First-principles data

At the HSE06@PBE level, GaAl$_2$As$_2$P (Cm, no. 8) (uniaxial strain ∥ [100]: +1.2%) shows a theoretical band gap of 2.1 eV.
At the DFT-r2SCAN level, the lithium chromium oxide Li$_2$CrO$_3$ (Cc, no. 9) shows a theoretical band gap of 0.0 eV.
At the LDA (VWN) level, Au₄CeSi₂ (Cmmm) (+3% biaxial strain parallel to (100)) shows a theoretical band gap of 0.0 eV.
At the PBE0@PBE level, SiO$_2$ (P6$_4$22, no. 181) (+4.5% [1$\bar{1}$00] uniaxial strain, lateral dimensions fixed) shows a theoretical band gap of 8.0 eV. In experiments on unstrained SiO2 (phase not stated), the band gap is 9.0 eV (indirect).
According to MS2, the Cu-Ni-Sn compound Cu$_5$NiSn$_2$ (Amm2, no. 38) (-3% (010) biaxial strain) has a theoretical band gap of 0.0 eV.
At the SCAN level, Fe$_2$SbO$_5$ (I4$_1$/amd, no. 141) shows a theoretical band gap of 0.0 eV.
At the DFT-r2SCAN level, the tungsten phosphide WP (P$\bar{6}$m2, no. 187) (2.5 GPa) shows a theoretical band gap of 0.0 eV. When WP (Pnma) at ambient pressure is measured, the band gap is 0 eV (a metal, no gap).
According to DFT-r2SCAN, the scandium aluminum nitride ScAlN$_2$ (R$\bar{3}$m, no. 166) (uniaxial strain ∥ [11$\bar{2}$0]: +3%) has a theoretical band gap of 1.1 eV.
At the DFT-PBEsol level, the strontium calcium molybdenum oxide Sr$_2$CaMoO$_6$ (I4/m, no. 87) shows a theoretical band gap of 2.3 eV. When Sr2CaMoO6 (P21/c) is measured, the optical gap is 2.7 eV (at room temperature, from the onset of optical absorption).
According to DFT-r2SCAN, the niobium vanadium selenide NbVSe$_5$ (Pmn2$_1$, no. 31) has a theoretical band gap of 0.0 eV.
According to DFT-PBEsol, PdAuSn4Sb4 (C222) (-1.2% uniaxial strain along [010]) has a theoretical band gap of 0.0 eV.
At the DFT-r2SCAN level, the titanium bismuth aluminum oxide TiBi$_2$AlO$_6$ (R$\bar{3}$, no. 148) shows a theoretical band gap of 0.0 eV.